Q: What does TASK give for Co at the Zn position in ZnAl$_{2}$O$_{4}$ spinel [Fd$\bar{3}$m] (1 out of 4)?
A: The total magnetization of the cell is 3.021 Bohr magnetons and the maximum local spin moment is 2.681 Bohr magnetons.

Task: estimate the r2SCAN result for a (100) slab of Ba1 Ga1 [I4/mmm] (3.7 Å thick).
Answer: mean density of states in a window of roughly ±0.2 eV centred on E$_{F}$ 1.212 states/eV per atom

Task: estimate the r2SCAN result for CdPbS2 [C2/m].
Answer: volume 23.5 Å^3/atom

Q: What does r2SCAN give for neutral Ag on the In site in Ag2 In1 Zr1 [P4mm] (supercell size: 32 atoms)?
A: The avg. 1NN radial relaxation around the defect (+ outward, − inward) is -0.024 Å and the maximum host-atom displacement is 0.080 Å.

Q: What does HSE06 give for Br at the B position in AlB2-type HfB$_{2}$ [P6/mmm] (1 out of 16) (remark: doubtful: the cell, or its vacuum, may be too small for this result)?
A: The mean density of states in a window of roughly ±0.4 eV centred on E$_{F}$ is 0.146 states/eV per atom.

Q: What does r2SCAN give for a (100) slab of Al3 Ir1 [P4$_{2}$/mnm] (9.8 Å thick)?
A: The WF is 4.54 eV.

Q: What does HSE06 give for C at the O position (next to 2 Ga and 1 Ta) in wolframite-type GaTaO$_{4}$ [P2/c] (3.12% C doping)?
A: The computed widest DOS gap near the Fermi level E$_{F}$ is 3.192 eV and the computed energy gap between occupied and unoccupied states is 3.192 eV.
Experiment gives undoped GaTaO4 (P2/c) a band gap of 4.61 eV (powder, diffuse reflectance).

Q: What does HSE06 give for the neutral Ag vacancy in Ag2 Al9 Ti1 [P4/mmm] (48-atom cell, μ$_{i}$ = μ$_{i}$(pure element)) (remark: doubtful: it includes the strain energy of another functional's geometry)?
A: The defect formation enthalpy ΔH$_{f}$ is 0.03 eV.

Q: What does HSE03 give for the (11-20) surface of MgSn4Te5 [R-3m] (8.8 Å film)?
A: The CBM depth below vacuum is 3.77 eV.

Task: estimate the HISS result for a (010) slab of Ba1 Cs2 I4 [C2/m] (5.1 Å thick).
Answer: computed E$_{g}$ (direct) 5.264 eV

Q: What does r2SCAN give for the neutral Au vacancy in Ag1 Au3 [P6$_{3}$/mmc] (supercell size: 24 atoms, chemical potential limit: Ag-rich)?
A: The defect formation enthalpy ΔH$_{f}$ is 0.71 eV.

Task: estimate the PET-OMat-S (machine-learned potential) result for a neutral Pd vacancy (5-fold site) in La2Pd3AuAs4 [P-4m2] (30-atom cell, from the pure elements).
Answer: defect formation enthalpy ΔH$_{f}$ 1.41 eV